Ni$_2$HfSi$_2$ [I4/mmm] / PBE / cell parameter a: 3.752 Å / lattice parameter c: 9.689 Å / ρ: 8.570 g cm⁻³ / mean nearest-neighbor separation: 2.391 Å
Fe2Ru3Ni3 [Pmmm] / PBEsol / computed band gap E$_g$: 0.00 eV
ordered SnGe$_{1.5}$Si$_{0.5}$N$_4$ [Cm], +1.5% biaxial strain in the (001) plane / vdW-DF-cx / computed minimum direct band gap: 1.014 eV
PtHfSi [Pnma] / PBEsol / volume: 15.8 Å³ per atom; vs experiment: volume 15.91 Å³/atom (diffraction)
Ta$_2$CN [P3m1] / MACE-MPA-0 (machine-learned potential) / volume: 13.0 Å³ per atom
TiCdO$_2$S [P4/mmm], on the lattice of PbTiO2S / r²SCAN+rVV10 / DOS near E$_F$ (about ±0.2 eV): 0.100 states/eV per atom
Zn$_2$MgTe$_3$ [Imm2], +3% biaxial strain in the (001) plane, other dimensions held / r²SCAN / effective mass of electrons: 0.14 mₑ
rutile (TiO$_2$), -3% biaxial strain in the (001) plane / PBE / computed band gap E$_g$: 1.79 eV; vs experiment: unstrained TiO2 (rutile, P42/mnm): band gap 3.0 eV (bulk)
rocksalt SnAs [Fm$\bar{3}$m] / r²SCAN / volume: 23.8 Å³ per atom
KInSe2 [P-4m2] / SevenNet-l3i5 (machine-learned potential) (remark: doubtful: the cell is unstable against strain in DFT) / bulk modulus B$_0$: 23 GPa
V$_2$TaHfSi$_4$ [Pmmm] / PET-MAD-S 1.6 (machine-learned potential) / lowest zone-center optical phonon frequency (negative if imaginary): -98.07 cm⁻¹
CdZn3Te4 [P3m1] / HSE06@PBE / computed band gap E$_g$: 1.53 eV
Sr2SeSO2 [No. 9] / SevenNet-0 (machine-learned potential) (remark: doubtful: the cells may differ in a second way, such as a distortion that only some of them made, so their differences needn't come from the stated change) / volume: 23.1 Å³ per atom
ordered PbS$_{0.5}$Se$_{0.5}$ [P4/nmm] / LDA / lowest zone-center optical phonon frequency (negative if imaginary): 29.56 cm⁻¹
Sb$_2$Ga$_3$P$_5$ [I$\bar{4}$m2] / PET-OMat-S (machine-learned potential) (remark: without LO-TO splitting) / highest-frequency Γ mode without LO–TO splitting: 349 cm⁻¹
TaC [P6$_3$/mmc] / PBE / ρ: 13.55 g cm⁻³ / mean nearest-neighbor separation: 2.282 Å / cell parameter a: 3.134 Å / lattice parameter c: 5.559 Å / average nearest-neighbor distance at the 6-coordinate C site: 2.282 Å; vs experiment: TaC (NaCl type, Fm-3m): density 14.5 g/cm³ (X-ray density)
Ti3C2Ge [P63/mmc], +2.4% biaxial strain in the (0001) plane / LDA / volume: 12.1 Å³ per atom
Bi8Te9 [R-3m] / r²SCAN+D3(BJ) / cell parameter a: 4.414 Å / lattice parameter c: 105.7 Å / ρ: 7.880 g cm⁻³ / mean nearest-neighbor separation: 3.094 Å / minimum first-shell distance around Te: 3.059 Å / distance from tellurium to the furthest atom in its first coordination sphere: 3.265 Å; vs experiment: a = 4.425 Å (powder XRD)
Zn$_4$CuAs$_3$ [P$\bar{6}$m2] / AM05 / DOS near E$_F$ (about ±0.2 eV): 0.257 states/eV per atom
Fe2PtNi5 [Pmm2], +1% uniaxial strain along [001] / PBEsol / net magnetization: 1.17 μ_B/atom
W2Se3S [Cm], +1.6% biaxial strain in the (001) plane / r²SCAN+D3(BJ) / computed band gap E$_g$: 0.93 eV
InAuCs$_2$Cl$_6$ [Pmn2$_1$] / HSE06@PBE / computed minimum direct band gap: 2.025 eV
PbSiGe$_2$ [P3m1], -3% biaxial strain in the (11-20) plane / r²SCAN+D3(BJ) / DOS near E$_F$ (about ±0.2 eV): 0.149 states/eV per atom
In5Ga3O12 [P1], +1% biaxial strain in the (001) plane / PBE / cell parameter a: 5.426 Å / b lattice parameter: 5.541 Å / lattice parameter c: 7.777 Å / ρ: 6.927 g cm⁻³ / mean nearest-neighbor separation: 2.048 Å / minimum first-shell distance around In: 2.149 Å